Calculations on Li2ZrTeO6 (space group R3) with SevenNet-l3i5 (machine-learned potential) yield a volume per atom of 11.2 Å³/atom. When it is measured, the volume is 10.70 Å³/atom (diffraction).
With r2SCAN meta-GGA, we obtain for Nb2VN3 (space group P-6m2) an a of 2.893 Å, a cell parameter along the c axis of 16.79 Å, a calculated density of 7.609 g/cc, a mean nearest-neighbour (NN) spacing of 2.170 Å, a smallest first-neighbour distance of niobium of 2.208 Å and a longest Nb bond length in the first coordination shell of 2.215 Å.
Calculations on HfCoIr2Si4 (space group Pm) (+3% biaxial (001) strain at constant perpendicular cell length) with DFT (PBEsol) yield a mean nearest-neighbour (NN) spacing of 2.386 Å, a smallest first-neighbour distance of cobalt of 2.256 Å and a longest Co bond length in the first coordination shell of 2.385 Å.
Calculations on Er2TcCo3 (space group P63/mmc) with DFT (PBE) yield an a of 5.160 Å and a cell parameter along the c axis of 8.100 Å.
With DFT (PBE), we obtain for KMnS2 (space group C2/c) (+0.8% uniaxial strain along [100]) a longest K bond length in the first coordination shell of 3.535 Å and an average Poisson strain of -0.220 %.
Calculations on MgGeSi (space group R3m) with DFT (PBEsol) yield an E_form of -0.02 eV per atom.
Calculations on ordered PbS0.5Se0.5 (space group R-3m) ([1-100] axis strained uniaxially by -1.5%) with DFT-LDA yield a volume per atom of 26.0 Å³/atom.
With PBE+rVV10L+U, we obtain for AgFeF4 (space group Cmmm) a magnetization M of 0.00 μB/atom.
With HSE06@PBE, we obtain for lithium indate (space group P4/nmm) ((001) biaxial strain, ε = -0.75%) a computed band-gap energy of 2.62 eV. When LiInO2 (I41/amd) is measured, the optical gap is 4.0 eV (from a Tauc plot, at an unstated temperature, by diffuse reflectance, on a powder).
With DFT-LDA, we obtain for NbWMo2Se8 (space group P-6m2) ([1-100] axis strained uniaxially by +0.75%) an electronic DOS in a window of about ±0.4 eV centered on the Fermi energy of 0.230 states/eV per atom.
Calculations on CoAuTl3 (space group P3m1) with MACE-MPA-0 (machine-learned potential) yield a G_H of 6.57 GPa, an E_VRH of 18.74 GPa, an elastic constant C11 of 49.24 GPa, an elastic constant C12 of 43.73 GPa, an elastic constant C13 of 33.05 GPa and an elastic constant C33 of 57.51 GPa.
Calculations on TaWC (space group P3m1) with PET-OMAD-S (machine-learned potential) yield a B_0 of 276 GPa.
With DFT (PBE), we obtain for Mn6IrNiN2 (space group Fm-3m) an E_form of -0.16 eV per atom.
Calculations on LiCaGaP2 (space group I-4m2) with DFT (PBEsol) yield a volume per atom of 18.0 Å³/atom.
Calculations on ordered Hf0.5Zr0.5O2 (space group P21/m) ((001) biaxial strain, ε = +1.6%) with DFT (PBEsol) yield a CBM effective mass of 0.86 m_e.
Calculations on beta-Si3N4 (space group P63/m) (-0.5% uniaxial strain along [0001]) with DFT-LDA yield a computed minimum direct energy gap of 4.299 eV. Experiment gives unstrained Si3N4 (Fd-3m) a band gap of 4.85 eV (powder, soft X-ray emission and absorption).
Calculations on magnesium telluride (space group F-43m) with DFT (PBE) yield an isotropic Poisson ratio (VRH) of 0.337, an isotropic aggregate V_P of 3.728 km/s, an aggregate shear-wave velocity V_S of 1.849 km/s and a Debye temperature from elastic constants of 189.9 K.
Calculations on LiTi3Se6 (space group P-3m1) (on the lattice of LiTi3S6) with DFT-LDA yield a computed band-gap energy of 0.00 eV.
With DFT (PBEsol), we obtain for ordered MgSe0.5S0.5 (space group P63mc) (remark: without LO-TO splitting) a highest Γ-point phonon frequency of 385 1/cm.
With DFT (PBEsol), we obtain for Ta2NbP3 (space group P-6) an E_form of -0.42 eV per atom.
Calculations on CdI2-type palladium ditelluride ((0001) biaxial strain, ε = +1.6%) with SCAN yield a computed band-gap energy of 0.00 eV. Experimentally, unstrained PdTe2 (C6, P-3m1) has a band gap of 0 eV (a metal, no gap).
Calculations on cubic barium metastannate with SCAN yield a computed band-gap energy of 1.35 eV. Measurements on it find a band gap of 3.0 eV (perovskite, approximate).
Calculations on TiSnTe4 (space group P2/m) (-2% uniaxial strain along [010]) with r2SCAN+D3(BJ)-ATM yield a volume per atom of 30.2 Å³/atom.
Calculations on titanium (space group Fm-3m) with PET-OMat-S (machine-learned potential) yield a G_H of 35.24 GPa, an E_VRH of 93.11 GPa, a highest phonon frequency at q = 0 for the cell used in the calculation of 190.2 1/cm, an isotropic Poisson ratio (VRH) of 0.321, an isotropic aggregate V_P of 5.384 km/s and an aggregate shear-wave velocity V_S of 2.764 km/s. As measured, Ti (P63/mmc) has a Poisson's ratio of 0.34 (>99% purity), a longitudinal speed of sound of 6.07 km/s (polycrystal, 295 K) and a transverse speed of sound of 3182 m/s (293 K). As measured, Ti (hcp, P63/mmc) has a Young's modulus of 117 GPa. As measured, Ti (α (hcp), P63/mmc) has a shear modulus of 45.6 GPa (293 K).
Calculations on CdHgCl2Br2 (space group P21/m) (-0.8% uniaxial strain along [010]) with PBE+D3(BJ) yield a CBM effective mass of 0.35 m_e.
Calculations on ordered AlP0.75As0.25 (space group Amm2) with PW91 yield a volume per atom of 21.5 Å³/atom.
Calculations on wurtzite boron nitride ([11-20] axis strained uniaxially by -3%) with r2SCAN meta-GGA yield a computed band-gap energy of 5.47 eV. Experiment gives unstrained BN (hexagonal, P63/mmc) a band gap of 5.8 eV (298 K).
Calculations on ordered PdSe1.5S0.5 (space group P21) ((001) biaxial strain, ε = +2%) with rev-vdW-DF2 yield an electronic DOS in a window of about ±0.4 eV centered on the Fermi energy of 0.345 states/eV per atom, a strain energy per atom of 5.942 meV/atom and a mean in-plane normal stress in the tension-positive convention of 2.041 GPa.
Calculations on B27 titanium monosilicide with r2SCAN meta-GGA yield an electronic DOS in a window of about ±0.2 eV centered on the Fermi energy of 0.260 states/eV per atom.
With PBE+D3(BJ), we obtain for TaVO5 (space group P21/m) a smallest first-neighbour distance of oxygen of 1.583 Å and a longest O bond length in the first coordination shell of 2.112 Å.
With GLLB-SC, we obtain for Hf2TiSiO8 (space group I-4m2) a computed band-gap energy of 6.41 eV.
Calculations on a sheet of stannic selenide with DFT (PBEsol) (remark: without LO-TO splitting) yield a highest Γ-point phonon frequency of 259 1/cm.